DFT results

* C13H16O3 (No. 4): r²SCAN+rVV10 m_h* (3° from a) 5.5 m₀, effective mass of holes in the b direction 26 m₀
* Mg2AgAu4Sn (No. 166): r2SCAN electronic density of states N(E_F) with SO coupling 0.27 per eV per atom
* Ag3VTe4 (No. 215): HSE06 computed lowest direct bandgap 1.34 eV, computed SOC-corrected band gap 1.09 eV, computed SOC-corrected minimum direct gap 1.34 eV
* rhombohedral LaAlO3 (No. 167): r2SCAN density-of-states mass of conduction electrons 1.2 m₀, conduction-band effective DOS at 300 K 3.3e+19 per cm³, E_CB2 − E_CB1 0.00 eV, effective mass of a hole (m*_h) 1.8 m₀, valence band DOS mass 5.7 m₀, hole effective density of states (Nv) at 300 K 3.4e+20 per cm³
* Rb2Li2CeSe4 (No. 12): r²SCAN+rVV10 atomic volume 27.4 Å³/atom
* RbNa3Au2Sb2 (No. 6): r²SCAN+rVV10 shifted to the HSE06 gap static refractive index n(0) 3.31, optical permittivity ε_opt 10.9, refractive index at 589 nm 3.88, birefringence in the long-wavelength limit 1.203, Δn(589 nm) 2.574, direct absorption edge (α = 1 μm⁻¹) 1.22 eV
* LaNi5P3 (No. 63): r2SCAN real part of the dielectric function at 633 nm 0.39, optical dielectric constant (imaginary part, 633 nm) 18
* La2Zn3Ga5 (No. 72): r2SCAN ε_2^inter(0.5 eV) 73, ε_2^inter(0.75 eV) 45, ε_2^inter(1 eV) 36, ε_2^inter(1.25 eV) 28, ε_2^inter(1.5 eV) 26, ε_2^inter(2 eV) 27
* orthorhombic Bi2Se3: r²SCAN+rVV10 mean atoms-in-molecules (AIM) charge on Bi 1.13 e, mean atoms-in-molecules (AIM) charge on Se -0.75 e
* Ca2Cu6P5 (No. 139): r2SCAN 3d-projected electron count per Cu site in the occupied bands 9.7, occupied Cu 3d band center relative to the Fermi level -3.69 eV, 3p-projected electron count per P site in the occupied bands 4.3, occupied P 3p band center relative to the Fermi level -4.69 eV
* TiV5 (No. 2): r2SCAN maximum spin moment within an atomic sphere 0.78 Bohr magnetons
* Mg3PdCu (No. 63): r2SCAN mean atoms-in-molecules (AIM) charge on Mg 1.40 e, mean atoms-in-molecules (AIM) charge on Pd -2.64 e, mean atoms-in-molecules (AIM) charge on Cu -1.57 e
* Ni2PtSn (No. 225): r2SCAN absorption cross section per unit volume of a small sphere in water from 400 to 700 nm 22 μm²/μm³, absorption cross section per unit volume of a small sphere in water from 700 to 1350 nm 6.3 μm²/μm³
* NaTa(AsO4)2 (C2/m): r2SCAN V_zz at the Na nucleus -1.49 ×10²¹ V/m², Na quadrupolar asymmetry parameter η_Q 0.34, absolute value of eQV_zz/h at the sodium nucleus 3.74 MHz, highest nuclear quadrupole resonance frequency of sodium 1.90 MHz, V_zz at the Ta nucleus -13.5 ×10²¹ V/m², Ta quadrupolar asymmetry parameter η_Q 0.71
* C7H6CdN4S2 (No. 14): r²SCAN+rVV10 G-modulus 8.2 GPa, elastic modulus 21.2 GPa, Poisson's ratio σ 0.30, ρ 2.12 g cm⁻³, K 16.4 GPa, universal anisotropy index A^U 2.0
* CoNi3 (No. 25): r2SCAN unscreened plasma frequency 6.63 eV, √⟨v_F²⟩ 3.62 ×10⁵ m/s, ρλ 5.97 ×10⁻¹⁶ Ω m², minimum plasma frequency 6.29 eV, max. plasma freq. 7.16 eV, resistivity–mean free path product along the best axis 4.83 ×10⁻¹⁶ Ω m²
* Cu2Au8Ga (No. 12): r2SCAN ε_2^inter(3 eV) 8.6, ε_2^inter(5 eV) 5.1
* CsPBr3 (No. 2): r²SCAN+rVV10 shifted to the HSE06 gap 589 nm refractive index along an indicatrix axis inclined at 21° to a 1.88, refractive index for 589 nm light polarised at an angle of 39° to the b-axis 2.07, refractive index n for 589 nm light polarised at 19° to the c axis 2.33
* Ba3Zr2S6 (No. 167): r²SCAN+rVV10 unscreened plasma frequency 1.39 eV, √⟨v_F²⟩ 2.72 ×10⁵ m/s, ρλ 77.8 ×10⁻¹⁶ Ω m², minimum plasma frequency 0.87 eV, max. plasma freq. 2.08 eV, resistivity–mean free path product along the best axis 40.6 ×10⁻¹⁶ Ω m²
* Cs3LaCe2Te6 (C2/m): r²SCAN+rVV10 atomic volume 42.4 Å³/atom
* Li3Pa3ZrSe8 (R-3m): r2SCAN enthalpy of formation -1.53 eV atom⁻¹
* Ca5RhPd2 (Pbam): r2SCAN unscreened Drude plasma energy 2.77 eV, minimum principal-axis bare plasma energy ħω_p,min 2.58 eV, lowest plasmon frequency 9.41 eV, −Re(ε)/Im(ε) at a wavelength of 633 nm 0.28, total solar absorptance of an opaque surface 44 %, visible light transmission (VLT) through a 10 nm film 37 %
* Ta4Cr3Mn (P4/mmm): r2SCAN elastic stiffness C11 401 GPa, elastic stiffness C12 132 GPa, elastic stiffness C13 129 GPa, elastic stiffness C33 382 GPa, elastic stiffness C44 79.0 GPa, elastic stiffness C66 79.1 GPa
* InVO(PO4) (P-1): r²SCAN+U elastic stiffness C45 8.4 GPa, elastic stiffness C46 -5.2 GPa, elastic stiffness C56 7.9 GPa
* V2SiO7 (No. 176): r2SCAN compression modulus 41 GPa
* MnRhGe (P63/mmc): r2SCAN atomic volume 14.4 Å³/atom [lab value: MnRhGe (Ima2): volume 14.71 Å³/atom (diffraction)]
* CsIn2NpBr6 (No. 146): r²SCAN+U atomic volume 42.5 Å³/atom
* Fe5Ni4 (I4/mmm): r2SCAN minimum Fe–Fe interatomic distance 2.46 Å, minimum Ni–Ni interatomic distance 2.47 Å
* MgZrRh (No. 62): r2SCAN ε_2^inter(0.5 eV) 86, ε_2^inter(0.75 eV) 60, ε_2^inter(1 eV) 41, ε_2^inter(1.25 eV) 33, ε_2^inter(1.5 eV) 25, ε_2^inter(2 eV) 20
* Ca3Y3MnS8 (No. 166): r2SCAN mean atoms-in-molecules (AIM) charge on Ca 1.49 e, mean atoms-in-molecules (AIM) charge on Y 1.96 e, mean atoms-in-molecules (AIM) charge on Mn 1.27 e, mean atoms-in-molecules (AIM) charge on S -1.45 e
* YMoN3 (No. 63): r2SCAN computed lowest direct bandgap 1.16 eV
* Ca2Mn2P2N (C2/m): r2SCAN maximum spin moment within an atomic sphere 2.78 Bohr magnetons